| Formula | Space group | Case | Functional | Remark | Mean atomic volume [Å³/atom] | measured |
|---|---|---|---|---|---|---|
| ditantalum pentoxide (Ta$_{2}$O$_{5}$) | Cmmm | +1% biaxial strain parallel to (100) | r2SCAN meta-GGA | - | 14.0 | unstrained Ta2O5 (Pmmm): volume 12.73 Å³/atom (diffraction) |
| HfVS$_{4}$ | P$\bar{4}$m2 | - | SevenNet-0 (machine-learned potential) | doubtful | 17.9 | - |